Computed values

formula  space group  case  theory  remark  result  measured
Cd4HgZnS6  Cm  P = 2 GPa  Stillinger-Weber (force field)  -  mean atomic volume 23.3 Å³ per atom  -
hcp Ag  P63/mmc  -  DFT (PBE)  -  lattice parameter along the a axis 2.935 Å; length of lattice vector c 4.790 Å; theoretical density 10.03 g/cc; mean NN distance 2.934 Å  a = 2.93, c = 4.79 Å (diffraction); Ag (cubic close-packed, Fm-3m): density = 10.5 g/cm³
TaVO5  P21/m  shear strain of +6.75% between the [100] and [010] directions  AM05  doubtful  electron band mass 3.73 m_0  -
W3MoGeSi7  I4mm  -  DFT (PBEsol)  -  formation energy per atom -0.43 eV per atom  -
nickeline (NiAs)  P63/mmc  +2.25% axial strain along [11-20] at fixed cross-section  PET-MAD-S 1.6 (machine-learned potential)  -  energy relative to the unstrained structure 4.478 meV atom⁻¹; uniaxial stress σ (positive in tension) 4.501 GPa  -
Co  Fd-3m  -  PW91  -  calculated E_gap 0.00 eV  Co (P63/mmc): band gap = 0 eV (a metal, no gap)
LaNbO4  Pmc21  -  r2SCAN meta-GGA  -  directionally averaged hole effective mass (harmonic mean) 1.337 m_0  -
BaS  P63/mmc  NiAs-type before relaxation  DFT (PBE)  -  mean atomic volume 33.7 Å³ per atom  BaS (Fm-3m): volume = 32.58 Å³/atom (diffraction)